According to HSEsol, ordered In0.8Ga0.2As (#160) has a theoretical energy gap of 0.35 eV. In experiments on In0.8Ga0.2As (alloy, zinc blende, F-43m), the band gap is 0.51 eV (film, 300 K, photoluminescence).

At the r2SCAN+rVV10 level, Ge2S3F (#146) shows a volumetric mass density of 3.39 g/cm³, a decomposition energy ΔE_d (compound minus competing phases) of 193 meV/atom and a cohesive energy of the solid of 3.70 eV atom⁻¹.